Computed values

crystal & space group & case & method & remark & result & measured \\
\hline
chromium nickel boride CrNiB$_{8}$ & C2/m & - & DFT-LDA & doubtful: it includes the strain energy of another functional's geometry & energy of formation -0.04 eV/atom & - \\
LiMg$_{2}$ intermetallic & P$\bar{3}$m1 & +2.25% uniaxial strain along [11-20], other dimensions held & DFT (r2SCAN) & - & calculated band gap 0.00 eV & - \\
InPO$_{3}$ & R3m & -0.75% uniaxial strain along [11-20] & HSE06@PBE & - & calculated band gap 1.99 eV & - \\
indium aluminum gallium nitride In$_{3}$AlGa$_{2}$N$_{6}$ & P31m & - & revPBE+D3(BJ) & - & hole mass (harmonic mean over directions) 0.290 m_e & - \\
titanium tantalum nitride TiTa$_{2}$N$_{3}$ & I4/mmm & - & PET-MAD-S 1.6 (machine-learned potential) & - & shear modulus (Hill average) 113.2 GPa; Young's modulus (Hill average) 297.4 GPa; elastic constant C11 413.5 GPa; elastic constant C12 284.7 GPa; elastic constant C13 116.1 GPa; elastic constant C33 534.6 GPa & - \\
WV6N7 & R-3 & - & DFT (r2SCAN) & - & density 7.859 g/cm³; mean distance to the nearest neighbour 2.013 Å; lattice constant a 7.757 Å; lattice constant c 7.147 Å; mean distance from the W site to its 6 nearest neighbours 2.139 Å & - \\
high quartz (silica) & - & at 5 GPa & DFT (PBE) & - & lattice constant a 5.036 Å; lattice constant c 5.546 Å; density 2.458 g/cm³; mean distance to the nearest neighbour 1.610 Å; shortest distance from Si to another atom 1.610 Å & SiO2 (β-quartz, P6222) at ambient pressure: a = 5.01, c = 5.446 Å, density 2.533 g/cm³ \\
Sn$_{2}$Si$_{3}$Ge$_{5}$ & C2 & -3% uniaxial strain along [100] & PET-OMat-S (machine-learned potential) & - & volume 24.3 Å³/atom & - \\
Te$_{3}$MoO$_{12}$ & P4/m & - & HSE06@PBE & - & calculated smallest direct gap 2.007 eV & - \\
cadmium mercury zinc sulfide CdHgZn$_{2}$S$_{4}$ & P3m1 & -1.2% biaxial strain in the (0001) plane & DFT (PBEsol) & - & energy relative to the unstrained cell 2.462 meV/atom; mean in-plane stress, positive in tension -1.352 GPa & - \\
Pb$_{2}$ScSbO$_{6}$ & P4/mmm & -1% uniaxial strain along [110] & MACE-MPA-0 (machine-learned potential) & - & volume 13.8 Å³/atom & - \\
rubidium fluoride (RbF) & F$\bar{4}$3m & - & DFT (PBE) & - & shear modulus (Hill average) 2.87 GPa; Young's modulus (Hill average) 8.17 GPa; energy relative to the rocksalt structure 74.16 meV/atom; Poisson's ratio (Hill average) 0.423 & RbF (Fm-3m): Poisson's ratio 0.276 (298.15 K); RbF (NaCl structure, Fm-3m): Young's modulus 33.35 GPa (polycrystal, 298 K, Voigt-Reuss-Hill average of single-crystal constants, from single-crystal elastic constants); RbF (rocksalt, Fm-3m): shear modulus 13 GPa \\
hafnium silicate (HfSiO$_{4}$) & Cmmm & -2.4% biaxial strain in the (100) plane & DFT (r2SCAN) & - & calculated smallest direct gap 2.332 eV & - \\
VSe2 & - & sheet, +0.8% biaxial strain in its plane & hybrid DFT (HSE06) & not the ground state & calculated band gap 0.00 eV & - \\
Y$_{2}$MnFePb$_{2}$ intermetallic & P$\bar{4}$m2 & - & PET-OMat-S (machine-learned potential) & - & bulk modulus 65 GPa & - \\
M'-yttrium tantalate & P2/c & +1% biaxial strain in the (100) plane & DFT (PBEsol) & doubtful & mean electron mass 1.74 m_e & - \\
copper cadmium titanium telluride Cu$_{2}$CdTiTe$_{4}$ & I$\bar{4}$2m & +1% uniaxial strain along [110], other dimensions held & DFT (PBEsol) & doubtful: the gap is so narrow that the bands may be inverted & hole mass (harmonic mean over directions) 0.438 m_e & - \\
indium gallium aluminum phosphide In$_{2}$GaAl$_{2}$P$_{5}$ & Cm & -2% biaxial strain in the (010) plane & WC & - & volume 22.0 Å³/atom & - \\
RuNi$_{5}$Cu intermetallic & P$\bar{6}$m2 & - & DFT (PBE) & - & net moment 0.32 μB/atom & - \\
ScGaZnO4 & Imma & - & DFT (PBEsol) & - & hole mass (harmonic mean over directions) 1.314 m_e & - \\
rock-salt RbBr & Fm-3m & - & DFT (PBE) & - & static permittivity 5.7 & static permittivity 4.85 (NaCl structure, 309 K, at 1 MHz) \\
platinum iridium nickel silicide Pt$_{2}$IrNiSi$_{4}$ & Pm & +3% uniaxial strain along [001] & DFT (PBE) & - & density of states within about 0.2 eV of the Fermi level 0.267 states/eV per atom; energy relative to the unstrained cell 7.926 meV/atom; uniaxial stress, positive in tension 5.815 GPa & - \\
Fe3CoAu2 & P3m1 & - & DFT (PBEsol) & - & density of states within about 0.2 eV of the Fermi level 1.246 states/eV per atom; spin polarisation near the Fermi level -72.71 %; largest spin moment on one atom 2.747 μB & - \\
cesium rubidium bromide CsRbBr$_{2}$ & P$\bar{3}$m1 & - & DFT (PBE) & - & energy of formation -1.84 eV/atom & - \\
silver cadmium nickel selenide Ag$_{3}$CdNiSe$_{4}$ & P$\bar{4}$3m & +1% uniaxial strain along [001], other dimensions held & DFT (PBE) & - & mean distance to the nearest neighbour 2.570 Å; shortest distance from Se to its first shell of neighbours 2.498 Å; longest distance from Se to its first shell of neighbours 2.813 Å & - \\
Al$_{4}$B$_{2}$N$_{3}$P$_{3}$ & P3m1 & - & DFT-LDA & doubtful: it includes the strain energy of another functional's geometry & energy of formation -0.58 eV/atom & - \\
TiAl & P-6m2 & - & EAM (force field) & - & volume 16.6 Å³/atom & - \\
Bi$_{2}$Sb$_{4}$Te$_{9}$ & - & 2D form & DFT (PBE) & - & lattice constant a 4.348 Å; lattice constant b 22.64 Å; mean distance to the nearest neighbour 3.054 Å; height between the outermost atoms 7.534 Å; shortest distance from Bi to its first shell of neighbours 3.087 Å; longest distance from Bi to its first shell of neighbours 3.260 Å & - \\
TlRbYb$_{2}$S$_{2}$Se$_{2}$ & R3m & -2.4% biaxial strain in the (0001) plane & DFT (PBEsol) & - & volume 25.6 Å³/atom & - \\
SnSi$_{4}$Ge$_{5}$ & Cm & +4.5% uniaxial strain along [001] & SevenNet-l3i5 (machine-learned potential) & - & energy relative to the unstrained cell 13.20 meV/atom; uniaxial stress, positive in tension 4.058 GPa & - \\
BiSbS3 & R3m & - & DFT-LDA & - & calculated band gap 0.31 eV & - \\
Co$_{3}$Zn$_{2}$ intermetallic & R$\bar{3}$m & spins ferromagnetic & DFT (PBE) & - & energy of formation 0.04 eV/atom & - \\